{"formula": "rhombohedral C₂HfSi", "sg": "R3m", "xc": "PBEsol", "V/N [Å³/atom]": 13.0}
{"formula": "orthorhombic Ba₃O₉Ti₂Zr", "sg": "Pmm2", "case": "uniaxial strain ∥ [010]: -2.4%", "xc": "PBEsol", "electron effective mass m* [mₑ]": 0.76}
{"formula": "monoclinic N₆SnTi₅", "sg": "C2/m", "xc": "revPBE", "remark": "doubtful: it includes the strain energy of another functional's geometry", "E_form [eV per atom]": -0.95}
{"formula": "orthorhombic AlNb₅Ru₇Ti", "sg": "Amm2", "case": "uniaxial strain ∥ [010]: +1%", "xc": "PET-OMAD-S (machine-learned potential)", "elastic strain energy [meV atom⁻¹]": 1.003, "uniaxial stress (tension positive) [GPa]": 2.129}
{"formula": "hexagonal GdPbZn", "sg": "P6₃/mmc", "xc": "SevenNet-l3i5 (machine-learned potential)", "remark": "doubtful: it relaxed to a cell whose proportions differ from the given one's by over 8%", "Voigt–Reuss–Hill shear modulus [GPa]": 13.16, "E_VRH [GPa]": 36.41, "C11 [GPa]": 79.88, "C12 [GPa]": 58.08, "C13 [GPa]": 44.96, "C33 [GPa]": 48.11}
{"formula": "monoclinic NNbO₃Zr", "sg": "P2₁", "xc": "MACE-MPA-0 (machine-learned potential)", "V/N [Å³/atom]": 11.8}
{"formula": "rhombohedral Fe₂HfO₆Sr", "sg": "R3", "case": "+1% (0001) biaxial strain", "xc": "r2SCAN", "a-axis length [angstrom]": 5.434, "cell parameter along the c axis [angstrom]": 13.95, "density ρ [g/cm^3]": 6.615, "avg. NN distance rNN [angstrom]": 2.019, "distance from strontium to the closest atom in its first coordination shell [angstrom]": 2.434, "longest Sr bond length in the first coordination shell [angstrom]": 2.665}
{"formula": "trigonal MgO₂Zn", "sg": "P3m1", "case": "-1.2% (0001) biaxial strain", "xc": "PBEsol", "computed Eg^dir [eV]": 1.247, "experiment": "MgO2Zn (alloy, P63mc): band gap 4.5 eV (film)"}
{"formula": "tetragonal NbSe₈Ta", "sg": "P422", "case": "+2.4% (001) biaxial strain", "xc": "PBE", "lattice strain perpendicular to the (001) planes [%]": -0.460}
{"formula": "triclinic Ge₂O₈SiSn", "sg": "P1̄", "case": "+1% biaxial strain in (001), no Poisson relaxation", "xc": "BLYP", "computed Eg^dir [eV]": 0.926}
{"formula": "Mo2S3Se", "case": "sheet", "xc": "PBE0@PBE", "computed bandgap [eV]": 2.89}
{"formula": "trigonal CaO₃Sr₂", "sg": "P3̄m1", "case": "+2.4% biaxial strain in (0001), no Poisson relaxation", "xc": "revPBE+D3", "computed Eg^dir [eV]": 3.629}